Calculated properties

PBEsol predicts that hexagonal close-packed titanium has a resistivity times mean free path, ρλ (in the basal plane) of 12.39 10⁻¹⁶ Ω m² and a resistivity times mean free path, ρλ (along c) of 9.847 10⁻¹⁶ Ω m².

PBEsol predicts that GaAlN₂ (#156) ((0001)-plane biaxial strain: +1.6%) has a volume of 11.2 Å³ per atom.

PBE gives Sc3InN4 (P2/m) a calculated band gap of 0.61 eV.

PBEsol predicts that CdZn₃Te₄ (#156) ((0001)-plane biaxial strain: +1.2%) has an electron effective mass of 0.08 electron masses.

AM05 predicts that VWSi₄ (#12) has a density of states within about 0.2 eV of the Fermi level of 0.326 states/eV per atom.

PBE predicts that LaMn6Ge4P2 (Cmcm) has a volume of 14.6 Å³ per atom.

PBE gives Tb2V6MnAu (P4mm) a formation energy of 0.17 eV per atom.

r2SCAN gives indium antimonide (InSb) (#225) (in the InAs lattice) a mean distance to the nearest neighbour of 2.841 Å and a mean distance from the Sb site to its 6 nearest neighbours of 2.841 Å.

LDA gives Sr2PbTiO6 (P4mm) (remark: doubtful: it relaxed to a cell whose proportions differ from the given one's by over 8%) a hole mass (harmonic mean over directions) of 1.469 m_e.

HSE06 predicts that sodium hexafluoroantimonate (NaSbF₆) (#225) has a calculated smallest direct gap of 7.344 eV.

Experiment gives LaTaO4 (Cmc21) a volume of 13.70 Å³/atom (diffraction). MACE-MPA-0 (machine-learned potential) predicts that lanthanum tantalate (LaTaO₄) (#119) has a volume of 16.4 Å³ per atom.

PBEsol predicts that NaYBi₆ (#123) has a lattice constant a of 4.824 Å, a lattice constant c of 9.985 Å, a density of 9.758 g/cm³, a mean distance to the nearest neighbour of 3.411 Å, a shortest distance from Y to its first shell of neighbours of 3.411 Å and a longest distance from Y to its first shell of neighbours of 3.459 Å.

PBE+U predicts that Co₂VO₅ (#36) has a largest spin moment on one atom of 2.870 μB.

CHGNet 0.3.0 (machine-learned potential) gives thiospinel nickel cobalt sulfide ((001)-plane biaxial strain: -0.75%) a volume of 14.5 Å³ per atom.

PBEsol predicts that WRu₂Co (#123) has a lowest optical phonon at the zone centre (negative if imaginary) of 123.2 cm⁻¹.

PBEsol gives ScBN₂ (#160) an electron effective mass of 1.27 electron masses.